First-principles data

GGA-PBEsol gives NpAu2Si2 (I4/mmm) a volume of 17.9 Å³/atom. Experiment gives it a volume of 18.44 Å³/atom (diffraction).

HSE06+D3 gives Te4O6Cl3F (P1) a volume of 20.1 Å³/atom.

r²SCAN gives Al2GaIn5N2P6 (Cm) a volume of 21.0 Å³/atom.

PET-OMAD-S (machine-learned potential) gives Cu8Ir (I4/mmm) a volume of 11.7 Å³/atom.

MACE-MPA-0 (machine-learned potential) gives Cu3Pt (R-3m) a volume of 13.2 Å³/atom.

r2SCAN+rVV10 predicts that YInO3 (Pnma) has a volume of 12.8 Å³/atom. Measurements on YInO3 (P63cm) find a volume of 13.86 Å³/atom (diffraction).

SCAN+rVV10 predicts that Na2CdCl4 (Cmmm) has a volume of 23.6 Å³/atom.

HSE predicts that InYNa2Se4 (P2/m) has a volume of 24.9 Å³/atom.

GGA-PBEsol gives alpha-GaBr2 (Pnna) a volume of 30.4 Å³/atom.

HSE predicts that Ga3Zn3Hf (R-3m) has a volume of 18.2 Å³/atom.

GGA-PBEsol predicts that GaZn2AgO4 (Fmm2) (remark: doubtful: it relaxed to a cell whose proportions differ from the given one's by over 8%) has a volume of 12.5 Å³/atom.

MACE-MPA-0 (machine-learned potential) gives ScGa2AlN4 (Ama2) a volume of 12.0 Å³/atom.